First-principles data

* trigonal CaCu2Se2 [P-3m1, No. 164]: HSE06 theoretical minimum direct band gap 1.87 eV
* LiCoCrO4 [C2/c]: r²SCAN+U theoretical minimum direct band gap 0.54 eV
* trigonal Mg2ZnP2 [P3m1, No. 156]: HSE06 theoretical minimum direct band gap 2.24 eV
* chalcopyrite magnesium silicon arsenide: HSE06 theoretical minimum direct band gap 1.78 eV; vs experiment: optical gap 1.83 eV (at an unstated temperature)
* monoclinic HgCd2Te3 [Cc, No. 9]: HSE06 theoretical minimum direct band gap 0.95 eV
* B3 beryllium selenide: HSE06 theoretical minimum direct band gap 5.44 eV; vs experiment: smallest direct gap 5.5 eV (zincblende, direct gap at zone centre)
* triclinic Na2ZrGe2O7 [P-1, No. 2]: HSE06 theoretical minimum direct band gap 5.68 eV
* Y2MgSe4 spinel: HSE06 theoretical minimum direct band gap 2.18 eV